Simulation summary

compound; space group; case; functional; remark; result; experimental value
Ca2MgS3; P-3m1, #164; -; HSE06; -; "theoretical largest E_g near the Fermi energy 3.576 eV; theoretical HOMO-LUMO energy gap ΔE_HL 3.576 eV"; -
ordered Mg0.8Zn0.2Ag; P4/mmm, #123; -; vdW-DF-cx; -; theoretical VBM–CBM gap 0.00 eV; -
MnAl (manganese aluminum); P4/mmm, #123; scandium-on-manganese substitution (Sc_Mn), sublattice concentration 1/16; r²SCAN; -; "DOS within ~0.4 eV of E_F 0.537 states/eV per atom; spin polarization near E_F -38.45 %; net spin magnetization integrated over the cell 39.12 Bohr magnetons; maximum local spin moment 2.941 Bohr magnetons"; -
Co6Ga5Al; Cmmm, #65; -; r²SCAN; -; DOS within ~0.4 eV of E_F 0.559 states/eV per atom; -
InAl5As6; C2, #5; -; GW (G0W0 from PBE); -; "theoretical largest E_g near the Fermi energy 1.816 eV; theoretical HOMO-LUMO energy gap ΔE_HL 1.816 eV"; -
Sc2Zr3C4; C2/m; Nb substituting for Zr (6-fold site), 1 in 9; r2SCAN+SOC; -; substitutional energy 0.18 eV; -
Ti4CuGaN2; P-6m2, #187; cobalt-on-copper substitution (Co_Cu), sublattice concentration 1/4; HSE06; -; substitutional energy 0.67 eV; -
L10 AuCu; P4/mmm, #123; -; GGA-PBEsol; -; "a-axis length 2.823 Å; lattice constant c 3.566 Å"; a = 2.8, c = 3.67 Å (X-ray diffraction)
GaAs (gallium monoarsenide); -; tantalum-on-gallium substitution (Ta_Ga), sublattice concentration 1/16; HSE06; doubtful: it includes the strain energy of another functional's geometry; substitutional energy 2.34 eV; -
TaS2H; R3m; sheet, 1 layer; HSE12; -; theoretical VBM–CBM gap 3.62 eV; -
ScIrSn; P-62m; (10-10) surface, 6.5 Å film; HSE06; -; DOS within ~0.2 eV of E_F 0.470 states/eV per atom; -
K2NbCl2Br4(110) surface; C2/m, #12; d_slab = 11.7 Å; GGA-PBEsol; -; γ_surf 0.06 J/m²; -